Computed values

- tetragonal O$_3$RuSr (space group I4/mcm, No. 140): PBEsol density of states within about 0.2 eV of the Fermi level 0.544 states/eV per atom, spin polarisation near the Fermi level -18.08 %, largest spin moment on one atom 0.848 μB [observed: O3RuSr (Pnma): ordered moment = 1.4 μB (for Ru, neutron powder diffraction)]
- Ce2TeS (space group P4/mmm), +1% biaxial strain in the (100) plane: PBEsol volume 26.8 Å³ per atom
- ordered GeS$_{0.5}$Se$_{0.5}$ (space group P2$_1$/m, No. 11), [010] axis strained uniaxially by +1.5%: rev-vdW-DF2 volume 22.2 Å³ per atom
- face-centered cubic Ni: PBEsol net moment 0.61 μB per atom [observed: saturation moment per atom = 0.606 μB (extrapolated to 0 K)]
- KLaO$_6$Zr$_2$ (space group I-42m, No. 121), (001) plane strained biaxially by +1.6%: PBE calculated band gap 3.48 eV
- WMoSe2Te2 (space group P3m1), -1% biaxial strain in the (0001) plane: optB88-vdW hole mass (harmonic mean over directions) 1.161 m_e, energy relative to the unstrained cell 2.915 meV/atom, mean in-plane stress, positive in tension -1.879 GPa
- Ge$_2$LaLuMg (space group Cmmm, No. 65): PBEsol density 7.036 g/cm³, mean distance to the nearest neighbour 2.783 Å, lattice constant a 10.10 Å, lattice constant b 10.51 Å, lattice constant c 4.298 Å, mean distance from the La site to its 15 nearest neighbours 3.410 Å
- Al$_2$O$_6$ScTi (space group R3, No. 146): PBEsol energy of formation -3.10 eV per atom
- HfO$_3$Se$_3$Zr (space group Pm, No. 6): PBE+D3(BJ) density 6.273 g/cm³, mean distance to the nearest neighbour 2.095 Å, lattice constant a 5.364 Å, lattice constant b 3.317 Å, lattice constant c 8.405 Å, β of the conventional cell 101.0 °
- ordered GeTe$_{0.5}$Se$_{0.5}$ (space group Pmc2$_1$, No. 26): GLLB-SC mean electron mass 0.22 electron masses
- Cd$_2$Zr (space group Fd-3m, No. 227): LDA (VWN) calculated band gap 0.00 eV
- CsCl-type CoZr: LDA density of states within about 0.2 eV of the Fermi level 1.161 states/eV per atom, mean Fermi velocity 3.951 10⁵ m/s, spin polarisation near the Fermi level -6.47 %, largest spin moment on one atom 0.199 μB
- OSTi (space group Cmmm, No. 65): MS2 (remark: doubtful: it includes the strain energy of another functional's geometry) energy of formation -2.14 eV per atom
- AsB$_6$Sb$_5$ (space group P3m1, No. 156): SevenNet-0 (machine-learned potential) energy of formation 0.29 eV per atom
- NbO$_4$V (space group Cmmm, No. 65), alternating spin-up and spin-down (110) planes: PBEsol volume 10.8 Å³ per atom
- SnBi2Se2S (space group Imm2), +0.5% uniaxial strain along [010]: PBE density of states within about 0.2 eV of the Fermi level 0.465 states/eV per atom, energy relative to the unstrained cell 0.112 meV/atom, uniaxial stress, positive in tension 0.343 GPa
- ZnCdSe2 (space group P3m1), +2.4% biaxial strain in the (0001) plane: MACE-MPA-0 (machine-learned potential) energy relative to the unstrained cell 8.225 meV/atom, mean in-plane stress, positive in tension 1.987 GPa
- HfO$_4$W (space group Cmmm, No. 65), (001) plane strained biaxially by -0.5%: PET-OMAD-S (machine-learned potential) volume 11.8 Å³ per atom
- VFeNi6 (space group Cmmm): SevenNet-0 (machine-learned potential) shear modulus (Hill average) 58.83 GPa, Young's modulus (Hill average) 157.7 GPa
- AlIn$_2$O$_6$Sc (space group P-6m2, No. 187): PBE mean electron mass 0.27 electron masses
- AgAu$_3$In (space group P3m1, No. 156), (0001) plane strained biaxially by -2%: PBE density of states within about 0.2 eV of the Fermi level 0.328 states/eV per atom
- γ-AgI, (001) plane strained biaxially by -1.5%: HSE06 calculated smallest direct gap 2.485 eV [observed: unstrained AgI (zincblende, F-43m): band gap = 2.8 eV]
- CdPbSnTe$_4$ (space group R3m, No. 160): LAK (remark: doubtful: it includes the strain energy of another functional's geometry) energy of formation -0.14 eV per atom
- HfMgO$_6$SiZn (space group R3, No. 146): PBE mean electron mass 0.41 electron masses
- PbSiSn$_2$ (space group R3m, No. 160): r²SCAN volume 32.7 Å³ per atom
- cubic O$_3$PbTi (space group Pm-3m, No. 221), Pmmm initial structure: PBE calculated smallest direct gap 1.661 eV
- Bi$_2$Ca$_2$Se$_5$ (space group P-3m1, No. 164): r2SCAN+rVV10 hole mass (harmonic mean over directions) 0.399 m_e
- BrO$_2$Ta (space group P4$_2$/mmc, No. 131), at 4.5 gigapascals: WC volume 19.8 Å³ per atom
- ordered Ta$_{0.5}$Nb$_{0.5}$C (space group P3m1, No. 156), lattice parameters set to TaNbN$_2$ values: PBE density of states within about 0.2 eV of the Fermi level 0.676 states/eV per atom
- La2PtAlGe2 (space group Imm2), on the lattice of La2PtAlSi2: PBE density of states within about 0.2 eV of the Fermi level 0.628 states/eV per atom
- tetragonal O$_3$SnSr (space group I4/mcm, No. 140): HSE06 calculated band gap 3.42 eV [observed: O3SnSr (perovskite, Pnma): optical gap = 4.06 eV]
- ClRb (space group P6$_3$/mmc, No. 194): PBE+D3(BJ) volume 45.1 Å³ per atom [observed: ClRb (Fm-3m): volume = 35.60 Å³/atom (diffraction)]